DFT results

BaSr2Au3O6 (C2/m) was studied in HSE06 (remark: doubtful: the cells may differ in a second way, such as a distortion that only some of them made, so their differences needn't come from the stated change), where its N(E) within ~0.4 eV of EF equals 0.720 states/eV per atom, its ω_max(Γ) of the simulation cell equals 683.3 1/cm and its ΔE_mix vs. R-3m BaAuO2 and R-3m SrAuO2 equals -16.84 meV per atom.
LaAgO (P4/nmm) was studied in SevenNet-l3i5 (machine-learned potential), where its ΔHf equals -1.90 eV per atom.
Within r²SCAN+D3(BJ), monoclinic Bi1 Ga1 Se1 (P21/m) is found to have a lowest zone-centre optic mode frequency (negative when imaginary) of 42.12 1/cm.
Within r²SCAN, orthorhombic disodium disulfide (NaS) (Cmce) is found to have a cell volume per atom of 22.5 Å³/atom. In experiments on NaS (R-3m), the volume is 26.23 Å³/atom (diffraction).
Within revTPSS, rhombohedral As2 Ga2 In5 Sb5 (R3m) is found to have a calculated energy band gap of 0.00 eV.
rhombohedral Ba1 Cs1 F3 (R3c) (keeping the FrBaF3 lattice) was studied in TASK, where its calculated minimum direct band gap equals 9.228 eV.
Within HSE06, antiperovskite Ca3SnO (under biaxial strain of +1.5% in the (111) plane, other dimensions fixed) is found to have a lowest zone-centre optic mode frequency (negative when imaginary) of 105.1 1/cm.
Within PBEsol, trigonal Al2 Ba1 O9 Sr2 Zr1 (P-3m1) is found to have a C33 of 263.3 GPa, a C44 of 82.08 GPa, an ω_max(Γ) of the simulation cell of 767.4 1/cm, a ΔE_mix vs. P-3m1 Sr3ZrAl2O9 and P-3m1 Ba3ZrAl2O9 of 7.390 meV per atom, a Poisson's ratio (Hill) of 0.279 and a polycrystalline longitudinal elastic wave velocity vl of 6.931 km/s.
tetragonal Cl5 Cs2 Tl1 (I4mm) was studied in DD-r²SCANH, where its calculated minimum direct band gap equals 5.306 eV.
orthorhombic Mg5 Se4 Te1 (Immm) was studied in HSE06, where its calculated energy band gap equals 1.65 eV.
CrRu2Ga (Fm-3m) was studied in r²SCAN, where its lowest zone-centre optic mode frequency (negative when imaginary) equals 209.9 1/cm.
rhombohedral Pb1 Se1 Te1 Zn1 (R3m) was studied in r²SCAN, where its mh* (harmonic average over directions) equals 0.357 m_e.
Within MACE-MPA-0 (machine-learned potential), rhombohedral Be1 S2 Se3 Zn4 (R3m) (remark: without LO-TO splitting) is found to have a highest phonon wavenumber at q = 0 (without LO–TO splitting) of 533 1/cm.
monoclinic Cl2 Cs1 In1 (C2/c) was studied in PBEsol, where its cell volume per atom equals 35.6 Å³/atom.
tetragonal La4 O8 Pd3 (I4/mmm) (-0.8% isotropic strain within the (001) plane) was studied in PBEsol (remark: without LO-TO splitting), where its highest phonon wavenumber at q = 0 (without LO–TO splitting) equals 630 1/cm.
Within HSE06, AgAl4 (I4/m) (remark: doubtful: it includes the strain energy of another functional's geometry) is found to have a ΔHf of 0.03 eV per atom.
Within mBEEF, orthorhombic Cs1 H2 I1 S1 (Pmma) is found to have a cell volume per atom of 37.9 Å³/atom.
TaW2Nb (F-43m) was studied in LDA (remark: doubtful), where its avg. Fermi velocity vF equals 7.517 10⁵ m/s.
monoclinic As4 Cs1 Mg3 Rb1 Si1 (P2) was studied in PBEsol+D3(BJ) (remark: doubtful: it includes the strain energy of another functional's geometry), where its ΔE_mix vs. C222 Rb2Mg3SiAs4 and C222 Cs2Mg3SiAs4 equals 1.186 meV per atom.
Rb2InScS4 (P2/m) was studied in LDA (remark: doubtful: it includes the strain energy of another functional's geometry), where its ΔHf equals -1.43 eV per atom.
cubic In1 Mg1 Pd2 (Fm-3m) was studied in LDA, where its N(E) within ~0.2 eV of EF equals 0.370 states/eV per atom and its avg. Fermi velocity vF equals 9.630 10⁵ m/s.
Within HISS+SOC, orthorhombic Ag1 Sn2 (Pnnm) is found to have a calculated energy band gap of 0.00 eV.
Within PET-OMAD-S (machine-learned potential), γ-Sr2GeSe4 (-1.5% isotropic strain within the (001) plane) is found to have an E(ε) − E(0) of 1.829 meV per atom and an average in-plane stress (σxx + σyy)/2 (tensile > 0) of -0.704 GPa.
Within PBEsol, Ga2Al3As5 (Cm) is found to have a shortest As–X distance (X in the first shell) of 2.451 Å and a longest As–neighbour distance in the first coordination sphere of 2.459 Å.